Calculated properties

- orthorhombic Ag-Ga compound Ag7Ga [Fmmm]: PBEsol energy of formation -0.02 eV per atom
- hexagonal yttrium silver silicide (YAgSi) [P63/mmc]: PBEsol density 6.224 g/cm³, mean distance to the nearest neighbour 2.702 Å, lattice constant a 4.329 Å, lattice constant c 7.395 Å, mean distance from the Ag site to its 3 nearest neighbours 2.499 Å
- tetragonal Al-Cr-Rh-Ga compound AlCrRh4Ga2 [P4/mmm], at 9 GPa: HSE06 net moment 0.00 μB per atom
- hexagonal manganese tungsten phosphide (MnWP2) [P63/mmc]: SevenNet-0 (machine-learned potential) bulk modulus 179 GPa
- hexagonal Sc-Co-Cu-Al compound Sc3CoCu2Al3 [P-62m]: AM05 density of states within about 0.2 eV of the Fermi level 0.914 states/eV per atom
- tetragonal yttrium barium silver oxide (YBa2Ag3O6) [P4/mmm], at 16 GPa: r2SCAN density of states within about 0.4 eV of the Fermi level 0.095 states/eV per atom
- orthorhombic BiN2F5 [Immm], +3% biaxial strain in the (100) plane, other dimensions held: PBEsol0 theoretical smallest direct gap 5.371 eV
- GeSb2Te4, sheet, -2% uniaxial strain along a shortest lattice vector: MACE-MPA-0 (machine-learned potential) energy relative to the unstrained cell 1.674 meV/atom, uniaxial stress, positive in tension -1.188 N/m
- monoclinic ordered HfSSe0.5Te0.5 [P21/m]: PET-OMat-S (machine-learned potential) (remark: doubtful: it relaxed to a cell whose proportions differ from the given one's by over 8%; without LO-TO splitting) top optical phonon 301 cm⁻¹
- tetragonal uranium palladium arsenide (UPdAs2) [P4/nmm]: LDA+SOC density of states within about 0.2 eV of the Fermi level 1.386 states/eV per atom, largest spin moment on one atom 0.849 μB, largest orbital moment on one atom, in size 1.635 μB [lab value: ordered moment = 1.69 μB (for U, 8.7 K, neutron diffraction)]
- triclinic ordered CoAl0.5In0.5O4 [P-1]: r2SCAN theoretical band gap 0.00 eV
- rhombohedral magnesium yttrium bismuth oxide (Mg2YBiO6) [R3]: DD-r²SCANH theoretical smallest direct gap 4.529 eV
- tetragonal scandium palladium germanide (Sc5PdGe4) [P4/mmm]: PBEsol volume 18.0 Å³ per atom
- orthorhombic Rb2CuPo2 [Ibam]: r2SCAN density 5.369 g/cm³, mean distance to the nearest neighbour 3.087 Å, lattice constant a 7.617 Å, lattice constant b 14.90 Å, lattice constant c 7.111 Å, mean distance from the Cu site to its 4 nearest neighbours 2.713 Å
- trigonal ordered Ga0.25Al0.75P0.75As0.25 [P3m1]: PBEsol elastic constant C33 170.2 GPa, elastic constant C44 35.40 GPa, Poisson's ratio (Hill average) 0.273, Vickers hardness (empirical estimate) 6.651 GPa, longitudinal speed of sound in a polycrystal 6.687 km/s, transverse speed of sound in a polycrystal 3.738 km/s
- tetragonal lead tin zinc selenide (Pb2SnZnSe4) [P4/mmm]: r2SCAN density 7.080 g/cm³, mean distance to the nearest neighbour 2.785 Å, lattice constant a 4.257 Å, lattice constant c 11.83 Å, mean distance from the Se site to its first shell of neighbours 2.937 Å
- rhombohedral Mo-Ag compound MoAg [R-3m]: HSE06 (remark: doubtful: it includes the strain energy of another functional's geometry) energy of formation 0.65 eV per atom
- Mn3CdO4 [Pmmm]: MACE-MPA-0 (machine-learned potential) (remark: not the ground state; without LO-TO splitting) top optical phonon 439 cm⁻¹
- ScSiO [R-3m]: r2SCAN onset of strong absorption (10 per μm) 1.601 eV, reflectance at 589 nm 35.40 %, refractive index at 589 nm 3.670, extinction coefficient at 589 nm 0.957, refractive index at 193 nm 1.819, extinction coefficient at 193 nm 1.842
- UPtGa [P-62m]: PBEsol+SOC net moment 0.56 μB per atom [lab value: saturation moment per atom = 0.4 μB (Fe2P type, polycrystal, 4.2 K, spontaneous moment)]
- orthorhombic barium nickel silver oxide (Ba4NiAgO8) [Cmmm], -2% uniaxial strain along [100]: r2SCAN longest distance from Ba to its first shell of neighbours 2.906 Å, mean transverse strain 0.598 %
- cubic BaSrInSbO6 [F-43m]: r2SCAN density 6.647 g/cm³, mean distance to the nearest neighbour 2.180 Å, lattice constant a 8.228 Å, mean distance from the In site to its 6 nearest neighbours 2.136 Å
- tetragonal Mn-Pd compound MnPd8 [I4/mmm], -1.5% biaxial strain in the (110) plane, other dimensions held: HSE06 density of states within about 0.2 eV of the Fermi level 0.420 states/eV per atom, spin polarisation near the Fermi level -58.77 %, largest spin moment on one atom 4.399 μB, energy relative to the unstrained cell 7.911 meV/atom, mean in-plane stress, positive in tension -5.905 GPa
- orthorhombic magnesium zinc telluride (Mg2ZnTe3) [Immm]: LDA density of states within about 0.2 eV of the Fermi level 0.289 states/eV per atom